DFT results

Within DFT (PBEsol), Bi₂Sb₂Te₃(112̄0) surface (space group R3̄m, #166) (film thickness 8.7 Å) is found to have a surface energy of 0.42 J/m2. Rh substituting for Co in TiIrCo4 (space group F-43m) (1 in 16) was studied in DFT (PBEsol), where its substitution energy equals 0.50 eV. Within DFT (r2SCAN), CaCo₂Si₂N (space group I4/mmm, #139) is found to have a density of states within about 0.4 eV of the Fermi level of 0.456 states/eV per atom. Within DFT (PBEsol), the (111) surface of CuSn2 (space group Fm-3m) (11.1 Å film) is found to have a work function of 4.18 eV. A neutral La-on-Pd antisite (site 2 of 3) in La2Pd4Zn3In (space group P-4m2) (30-atom cell) was studied in DFT (r2SCAN), where its mean outward shift of the defect site's first shell of neighbours equals 0.301 Å and its largest shift of a host atom equals 0.381 Å. An Al_Cd center in Cs₂CdNiF₆ (space group Fm3̄m, #225) (substitution level 1/4) was studied in PBEsol+U (remark: not the ground state), where its net spin moment of the cell equals 7.001 μB and its largest spin moment on one atom equals 1.778 μB. Zr₂N₂Te(112̄0) surface (space group P6₃/mmc, #194) (film thickness 7.3 Å) was studied in DFT (r2SCAN), where its mean distance to the nearest neighbour equals 2.265 Å, its distance between the film's outermost nuclei equals 7.424 Å and its shortest distance between two atoms equals 2.064 Å. Ba substituting for Rb in RbCuO2 (space group C2/c) (1 in 8) was studied in DSH, where its calculated gap between filled and empty levels equals 1.317 eV, its net spin moment of the cell equals 1 μB and its largest spin moment on one atom equals 0.772 μB. The (10-10) surface of CeSn (space group P63/mmc) (15.1 Å film) was studied in hybrid DFT (HSE06), where its work function equals 4.28 eV. Within DFT (PBEsol), RbAuS₂ (space group P4/mbm, #127) (remark: doubtful) is found to have a hole mass (harmonic mean over directions) of 7.204 m_e. ScBi₃Se₆(010) surface (space group P2₁/m, #11) (film thickness 8.0 Å) was studied in hybrid DFT (HSE06), where its calculated band gap equals 1.49 eV. A neutral I vacancy (site 2 of 2) in LaBrI2 (space group P21/m) (32-atom cell, from the pure elements) was studied in DFT (r2SCAN), where its formation energy equals 3.11 eV. A film with its surfaces parallel to the (110) planes of WNi₂ (film thickness ~11 Å, {111}-oriented with respect to the parent cubic axes, Co in place of the outermost Ni) was studied in hybrid DFT (HSE06), where its calculated band gap equals 0.00 eV. As measured, TaRu (P4/mmm) has a volume of 15.96 Å³/atom (diffraction). Within DFT (r2SCAN), TaRu (space group P4/mmm, #123) is found to have a volume of 15.8 Å³/atom. Within DFT (PBEsol), Se substituting for P (site 1 of 2) in Al4P2AsSb (space group I-4) (1 in 8) (remark: doubtful) is found to have a net spin moment of the cell of 0.093 μB and a largest spin moment on one atom of 0.001 μB. A neutral H interstitial in SrMo2Si2C (space group P4/mmm) (24-atom cell, from the pure elements) was studied in DFT (r2SCAN), where its formation energy equals 0.32 eV. An Al_Pt⁰ center in PtNiAl₂ (space group I4̄m2, #119) (36-atom simulation cell, with respect to the elemental phases) was studied in DFT (r2SCAN), where its formation energy equals 1.64 eV. Measurements on bulk HfTe5 (Cmcm) find a band gap of 0.03 eV (single crystal, 185 K, ARPES). An ultrathin sheet of hafnium pentatelluride (space group Cm, #8) (2-layer-thick film) was studied in HSE06+D3, where its calculated smallest direct gap equals 0.877 eV. The (001) surface of orthorhombic TlO4Cl (space group Pnma) (3.7 Å film) was studied in DFT (PBEsol), where its ionization energy equals 7.29 eV. Mg₂ZnSi(010) surface (space group Amm2, #38) (film thickness 11.7 Å) was studied in DFT (PBEsol), where its density of states within about 0.2 eV of the Fermi level equals 0.342 states/eV per atom. The (110) surface of Rb2NaNiF6 (space group Fm-3m) (11.8 Å film) was studied in DFT (r2SCAN), where its mean distance to the nearest neighbour equals 2.115 Å, its distance between the film's outermost nuclei equals 11.20 Å and its shortest distance between two atoms equals 1.779 Å. Within hybrid DFT (HSE06), YTlSeTe (space group P6̄m2, #187) is found to have a calculated smallest direct gap of 2.544 eV and a hole mass (harmonic mean over directions) of 0.248 m_e. Zr₂Co₂Sn(100) surface (space group Cmmm, #65) (film thickness 7.7 Å) was studied in rev-vdW-DF2, where its density of states within about 0.2 eV of the Fermi level equals 0.797 states/eV per atom. Within HSEsol, Zr₄NbN₄(100) surface (space group I4/m, #87) (film thickness 7.1 Å) (remark: doubtful: it includes the strain energy of another functional's geometry) is found to have a surface energy of 2.38 J/m2.